First-principles data

1. TlLiS2 (P-4m2, No. 115): r2SCAN ΔHf -0.77 eV atom⁻¹
2. VSi4C5 (P3m1, No. 156): HSE06 (remark: doubtful: it includes the strain energy of another functional's geometry) ΔHf -0.17 eV atom⁻¹
3. W8TiTa (P-1, No. 2): BEEF-vdW ΔHf -0.06 eV atom⁻¹
4. SnMgCu2SSe3 (Cm, No. 8): MACE-MPA-0 (machine-learned potential) ΔHf -0.54 eV atom⁻¹
5. TaV3Ga4 (Cm): r2SCAN+rVV10+SOC (remark: doubtful: it includes the strain energy of another functional's geometry) ΔHf -0.22 eV atom⁻¹
6. GaIn3TeSeS2 (Pm, No. 6): r2SCAN ΔHf -0.58 eV atom⁻¹
7. PtTiSSe3 (P3m1, No. 156): MS1 (remark: doubtful: it includes the strain energy of another functional's geometry) ΔHf -0.82 eV atom⁻¹
8. Si3Sn (Pm-3m, No. 221): TPSS ΔHf 0.57 eV atom⁻¹
9. Fe2CrI6 (C2/m, No. 12): r2SCAN+rVV10 ΔHf -0.64 eV atom⁻¹
10. PdNa2O2 (R-3m, No. 166): HSE06 ΔHf -0.55 eV atom⁻¹
11. GaIn3Mg4 (P4/mmm, No. 123): PBEsol ΔHf -0.13 eV atom⁻¹
12. LiNaS2 (P-6m2, No. 187): LDA (remark: doubtful: this method may have relaxed the cell to another structure than the given one) ΔHf -1.11 eV atom⁻¹
13. Cs2SeI4 (I4/mmm, No. 139): PET-MAD-S 1.6 (machine-learned potential) ΔHf -1.16 eV atom⁻¹
14. Cd3ZnO8 (R-3, No. 148): r2SCAN ΔHf -0.70 eV atom⁻¹
15. TiIrCoAl (F-43m): SevenNet-l3i5 (machine-learned potential) ΔHf -0.86 eV atom⁻¹
16. Al2Ag2SSe3 (C2, No. 5): PET-OMAD-S (machine-learned potential) ΔHf -0.61 eV atom⁻¹
17. AlPt2Sr (R-3m, No. 166): HSE06 (remark: doubtful: it includes the strain energy of another functional's geometry) ΔHf -1.00 eV atom⁻¹
18. Pt2NaSe3 (R-3m, No. 166): LDA ΔHf -0.54 eV atom⁻¹
19. PbMoO4 (P213, No. 198): PBEsol ΔHf -1.81 eV atom⁻¹; vs expt.: PbMoO4 (I41/a): formation enthalpy = -1060 kJ/mol (solution calorimetry)
20. VLiCsKTe4 (I-4, No. 82): HSE06 ΔHf -0.78 eV atom⁻¹
21. Sc3As2S (Immm, No. 71): vdW-DF-cx (remark: doubtful: it includes the strain energy of another functional's geometry) ΔHf -1.67 eV atom⁻¹
22. MgCdSe2 (Pmc21, No. 26): r2SCAN+SOC ΔHf -1.11 eV atom⁻¹
23. SnCu (P21/m, No. 11): PBEsol ΔHf -0.01 eV atom⁻¹
24. AlV2C (R-3m, No. 166): r2SCAN+rVV10 ΔHf -0.51 eV atom⁻¹; vs expt.: AlV2C (P63/mmc): formation enthalpy = -0.488 eV per atom (give or take 0.037, at 298 K, from a reaction's equilibrium temperature)